Calculated properties

Sr2Ca2SiGe (space group Imma), -1.5% equibiaxial strain in (001) | WC (remark: doubtful: the gap is so narrow that the bands may be inverted) | harmonic mean of the directional hole effective masses: 0.278 mₑ
PtNi6Cu (space group P4/mmm) | r²SCAN | formation energy from the elements: -0.02 eV atom⁻¹
V7Mo2 (space group C2/m), at 4 GPa | GGA-PBEsol | calculated band-gap energy: 0.00 eV
SnO2 (space group Fd-3m) | PET-OMat-S (machine-learned potential) | mean atomic volume: 15.5 Å³/atom; vs observed: SnO2 (P42/mnm): volume 11.91 Å³/atom (diffraction)
Ru7Al3 (space group C2/m), at 4 GPa | r²SCAN | maximum distance from Ru to its first-shell neighbors: 3.091 Å | volume change: -1.506 %
WTa3S7Te (space group Pm) | HSE | electronic density of states near the Fermi level (within about 0.4 eV): 0.346 states/eV per atom
KLaAs (space group Imm2) | GGA-PBEsol | electronic density of states near the Fermi level (within about 0.2 eV): 0.641 states/eV per atom
Co2Pd2Ni3 (space group Cm) | HSE (remark: doubtful: the cell isn't fully relaxed) | mean atomic volume: 13.0 Å³/atom
RbCuF6 (space group R-3m), cell parameters taken from RbAgF6 | optB88-vdW (remark: doubtful: the gap is so narrow that the bands may be inverted) | harmonic mean of the directional hole effective masses: 4.620 mₑ
MgCl2, isolated sheet | r²SCAN | electron affinity (EA): 1.58 eV
Sc4ZrHg (space group P4/mmm) | GGA-PBEsol | wavenumber of the lowest-lying optical phonon at the Brillouin zone centre (negative if imaginary): 57.24 cm⁻¹
HfAu4Zn (space group C2/m) | GGA-PBEsol | formation energy from the elements: -0.41 eV atom⁻¹
La6Mn2InGaS14 (space group P3), spins alternating (0001) planes | rMS-RPBEl | total magnetic moment per atom: 0.00 μ_B/atom
MgHg2Hf3Ti3Ag3 (space group Cmm2) | GGA-PBEsol | calculated band-gap energy: 0.00 eV
Ta8V (space group I4/mmm) | GGA-PBEsol | mean atomic volume: 17.2 Å³/atom
BaMg2Si2O7 (space group C2/c) | r²SCAN (remark: without LO-TO splitting) | highest-frequency Γ mode without LO–TO splitting: 1042 cm⁻¹
NbW6Al (space group P4/mmm) | MACE-MPA-0 (machine-learned potential) | B0: 299 GPa
PbMoSe3Te (space group Pm) | r2SCAN+rVV10 | mean atomic volume: 26.2 Å³/atom
FeNi2B (space group Pnma), +1.5% biaxial strain in the (001) plane | GGA-PBEsol | total magnetic moment per atom: 0.69 μ_B/atom
PSF3 (space group Pmn21), at 8 GPa | rev-vdW-DF2 | harmonic mean of the directional hole effective masses: 1.367 mₑ
LaPtGaSi (space group Cmcm) | PET-OMat-S (machine-learned potential) | B0: 95 GPa
Mg2Sc2Li (space group I4/mmm) | GGA-PBEsol | electronic density of states near the Fermi level (within about 0.2 eV): 1.026 states/eV per atom
V4Ni3 (space group P6/mmm) | GGA-PBEsol | mean atomic volume: 11.8 Å³/atom
Mg6Si2NF (space group Fm-3m), -0.8% equibiaxial strain in (111) | HSE | E_strained − E_unstrained: 1.029 meV/atom | average of the two in-plane principal stresses (tension taken as positive): -1.348 GPa
Co2RhAl (space group P4/mmm) | GGA-PBEsol | mean atomic volume: 12.1 Å³/atom
SrCaTe4 (space group P4/nbm) | PET-OMat-S (machine-learned potential) | wavenumber of the lowest-lying optical phonon at the Brillouin zone centre (negative if imaginary): 33.58 cm⁻¹
Mg2Pd5Ag3Au2 (space group Cm), at 5 GPa | EAM (force field) | mean atomic volume: 15.9 Å³/atom
CoNi7 (space group Fm-3m), -1.5% biaxial strain in (001), no Poisson relaxation | MVS | total magnetic moment per atom: 0.90 μ_B/atom
HfTiMo2N2 (space group Pm), +4.5% shear, axes [001] and [010] | LDA | electronic density of states near the Fermi level (within about 0.2 eV): 0.444 states/eV per atom | E_strained − E_unstrained: 13.33 meV/atom | shear stress σs: 7.647 GPa
AgAu2In (space group Cmc21) | SevenNet-0 (machine-learned potential) (remark: doubtful: it relaxed to a cell whose proportions differ from the given one's by over 8%) | wavenumber of the lowest-lying optical phonon at the Brillouin zone centre (negative if imaginary): 17.01 cm⁻¹
COS (space group R3m), at 3 GPa | rev-vdW-DF2 | mean atomic volume: 16.6 Å³/atom
Ir2PtNi (space group Pmm2) | MACE-MPA-0 (machine-learned potential) | mean atomic volume: 14.0 Å³/atom